Compound	Symmetry	Case	Theory	Remark	Result	experiment
HfTiSi4	F222	-	GGA-PBE	-	DOS near E_F (about ±0.2 eV) 0.346 states/eV per atom	-
cubic Laves phase LaAl2	-	-	GGA-PBEsol	-	VRH Poisson's ratio 0.224; polycrystalline longitudinal elastic wave velocity v_l 5.283 km s⁻¹; transverse sound velocity v_t of the polycrystalline aggregate 3.153 km s⁻¹; θ_D from elastic constants 371.8 K	Debye temperature 352 K (calorimetric, low-temperature heat capacity)
TlNaH2O2	Pm	-	GGA-PBEsol	-	volume per atom 14.3 A^3/atom	-
CoNiO2	P2/m	+1.2% biaxial strain in the (001) plane	LDA	-	maximum spin magnetic moment on a single atom 2.240 μ_B; strain energy 3.187 meV/atom; avg. in-plane stress (+ = tension) 4.678 GPa	-
alpha-GeSe	-	-1% biaxial strain in the (100) plane	rev-vdW-DF2	-	lattice constant a 11.11 Å; b 3.859 Å; length of lattice vector c 4.328 Å; D_calc 5.427 g/cm³; average nearest-neighbour interatomic distance 2.587 Å; min. Ge–1NN distance 2.587 Å	GeSe (orthorhombic Pnma): a = 10.828, b = 3.834, c = 4.382 Å (300 K, Pnma setting, powder XRD, on the paper's own axes); unstrained GeSe (Pnma): density 5.6 g/cm³
Mg2Zn3O5	Imm2	-	rigid-ion Morse (force field)	-	lowest Γ-point phonon frequency excluding acoustic modes (imaginary reported as negative) 75.08 cm⁻¹	-
In3GaSe3S	P3m1	-	PBE+D3(BJ)	-	calculated lowest direct bandgap 0.449 eV	-
TiPt3Si4	Pm	-	PET-OMAD-S (machine-learned potential)	without LO-TO splitting	top zone-centre optical mode 405 cm⁻¹	-
Ag2YInSe4	I-4	-	SevenNet-l3i5 (machine-learned potential)	-	Hill-averaged shear modulus G_H 9.19 GPa; Hill Young's modulus E_H 25.74 GPa; elastic constant C11 50.14 GPa; elastic constant C12 38.56 GPa; elastic constant C13 39.98 GPa; elastic constant C33 52.57 GPa	-
CoNiAs2	P-3m1	-2.4% uniaxial strain along [11-20], other dimensions held	GGA-PBE	without LO-TO splitting	top zone-centre optical mode 291 cm⁻¹	-
Nb2Pt3Co3	P-4m2	-	MACE-MPA-0 (machine-learned potential)	-	lowest Γ-point phonon frequency excluding acoustic modes (imaginary reported as negative) 95.80 cm⁻¹	-
Cs2Ge2Cl3Br3	Cm	-	revPBE	doubtful: the gap is so narrow that the bands may be inverted	m_h* (harmonic average over directions) 0.028 m0	-
cubic K2SiF6	Fm-3m	-	r²SCAN	-	lowest Γ-point phonon frequency excluding acoustic modes (imaginary reported as negative) 68.85 cm⁻¹; average ε_∞ 1.863; long-wavelength index of refraction (isotropic average) 1.365; birefringence Δn (n_e − n_o) 0.000	refractive index 1.339 (hieratite, cubic, at 589 nm)
wurtzite AlP	-	at 1 GPa	PBE0@PBE	-	calculated bandgap 3.32 eV	AlP (phase not stated) at ambient pressure: band gap 2.45 eV (approximate)
AuSe2NbO7	Cmcm	-	r2SCAN+D3(BJ)	-	CBM effective mass 0.67 m0	-
GeCo	Pm-3m	spins alternating (001) planes	GGA-PBE	-	total magnetic moment per atom 0.00 Bohr magnetons per atom	-
Mo4RuCo	R-3m	at 3 GPa	PET-OMat-S (machine-learned potential)	-	volume per atom 16.2 A^3/atom	-
delta-NbN	-	at 10 GPa	GGA-PBE	-	DOS near E_F (about ±0.2 eV) 0.436 states/eV per atom; average band velocity magnitude at E_F 8.918 10⁵ m/s	-
Nb4W3Mo	Pm	-4.5% biaxial strain in the (001) plane	GGA-PBE	-	volume per atom 16.3 A^3/atom	-
VNbO4	Pmmm	+0.5% biaxial strain in the (001) plane	SevenNet-l3i5 (machine-learned potential)	-	strain energy 0.732 meV/atom; avg. in-plane stress (+ = tension) 2.001 GPa	-
KSrNiO3	Cmce	-	PBE+U	-	volume per atom 16.2 A^3/atom	-
NbMoSe3Te	P3m1	+0.8% biaxial strain in the (0001) plane	PBE+D3(BJ)	-	lattice constant a 3.420 Å; length of lattice vector c 12.90 Å; D_calc 7.034 g/cm³; average nearest-neighbour interatomic distance 2.600 Å; min. Te–1NN distance 2.781 Å; maximum distance from Te to its first-shell neighbors 2.781 Å	-
SnGeO2	Pmc21	-	rev-vdW-DF2	-	D_calc 5.313 g/cm³; average nearest-neighbour interatomic distance 1.988 Å; lattice constant a 3.235 Å; b 4.650 Å; length of lattice vector c 9.281 Å; average O-site bond length (3 nearest neighbors) 2.061 Å	-
Se2S	C2	-3% biaxial strain in the (001) plane	LDA	-	volume per atom 21.0 A^3/atom	-
HfSnS4	-	free-standing 2D crystal	WC	-	electron affinity (EA) 6.33 eV	-
Au2PdInSn4	P2/m	+0.75% biaxial strain in the (001) plane	SevenNet-l3i5 (machine-learned potential)	-	strain energy 0.453 meV/atom; avg. in-plane stress (+ = tension) 0.386 GPa	-
Mg3ZnO4	Pm-3m	+1.6% biaxial strain in the (001) plane, other dimensions held	GGA-PBE	-	lowest Γ-point phonon frequency excluding acoustic modes (imaginary reported as negative) 166.1 cm⁻¹; average ε_∞ 3.797	-
SrGa2	P6/mmm	-1.5% uniaxial strain along [1-100]	GGA-PBEsol	without LO-TO splitting	top zone-centre optical mode 235 cm⁻¹	-
InVTe4	P-6m2	spins ferromagnetic	LDA (VWN)	-	total magnetic moment per atom 0.00 Bohr magnetons per atom	-
Zr2SSe3	-	free-standing 2D crystal	PBE+D3(BJ)	-	average nearest-neighbour interatomic distance 2.617 Å; geometric thickness (center to center of the outermost atoms) 9.170 Å; lattice constant a 3.714 Å; b 6.427 Å; average Zr-site bond length (6 nearest neighbors) 2.653 Å	-
MoW3S8	Imm2	-3% biaxial strain in the (010) plane, other dimensions held	PET-MAD-S 1.6+D3(BJ) (machine-learned potential)	-	strain energy 32.23 meV/atom; avg. in-plane stress (+ = tension) -9.950 GPa	-
Sn7Si	P3m1	-1.5% biaxial strain in the (0001) plane	r²SCAN	-	strain energy 5.201 meV/atom; avg. in-plane stress (+ = tension) -1.711 GPa	-